Task: estimate the SevenNet-0 (machine-learned potential) result for trigonal Ba3 O9 Ru2 Zn1 (No. 164).
Answer: elastic tensor component C44 38.80 GPa, Poisson's ratio (Voigt–Reuss–Hill average) 0.332, polycrystalline longitudinal elastic wave velocity vl 5.238 km/s, shear sound speed (polycrystalline) 2.630 km/s and ΘD (elastic) 366.9 K
In experiments on Ba3 O9 Ru2 Zn1 (P63/mmc), the Debye temperature is 390 K (polycrystal, calorimetric, heat capacity).

Task: estimate the DFT (PBEsol) result for a neutral P monovacancy (V_{P}) (site 1 of 3) in triclinic Al3 Ga2 N2 P3 (No. 1) (30-atom cell) (remark: doubtful).
Answer: total spin moment ms of the cell 0.359 μ_B and maximum local spin moment 0.042 μ_B

Q: What does HSE06 hybrid DFT give for the (11-20) surface of La2CoSi (R3m) (4.0 Å film)?
A: The calculated energy band gap is 0.0 eV.

Task: estimate the HSEsol result for Hf6Ti6TeS11Se12 (P31m).
Answer: calculated widest band gap in the vicinity of the Fermi level 0.424 eV and calculated energy of the lowest unoccupied state relative to the highest occupied state 0.424 eV